Crystal; Symmetry; Functional; Remark; Formation enthalpy [eV atom⁻¹]; lab value
rhombohedral Ge3Si3C8; R3m, no. 160; DFT (PBEsol); -; 0.34; -
CaLa2Te3; P-3m1; r2SCAN meta-GGA; -; -1.85; -
Pt2Cu3Al2; R3m; DFT (PBEsol); -; -0.22; -
monoclinic Bi2Sb2STe5; Cm, no. 8; SevenNet-l3i5+D3(BJ) (machine-learned potential); -; -0.23; -
monoclinic PbSn5Se6; C2/m, no. 12; mBEEF; -; -0.35; -
RuRh4Al5; P4/mmm; PET-OMAD-S (machine-learned potential); -; -1.02; -
orthorhombic CdHg2SeTe2; Cmc21, no. 36; r2SCAN+D4; doubtful: it includes the strain energy of another functional's geometry; -0.33; -
tetragonal In2BP3; I-4m2, no. 119; PBEsol+D3; doubtful: it includes the strain energy of another functional's geometry; 0.03; -
tetragonal yttrium orthotantalate; I41md, no. 109; DFT (PBEsol); -; -3.27; YTaO4 (M' monoclinic, P2/c): formation enthalpy = -2067 kJ/mol (powder, 298 K, oxide melt solution calorimetry with literature oxide enthalpies)
Lu6PS4; Cmcm; r2SCAN meta-GGA; -; -1.83; -
triclinic CoPd2Ge5Sb3; P1, no. 1; HSE06 hybrid DFT; doubtful: it includes the strain energy of another functional's geometry; -0.02; -
monoclinic Sr2Mg2Ag3AuZn2; C2, no. 5; DFT (PBEsol); -; -0.29; -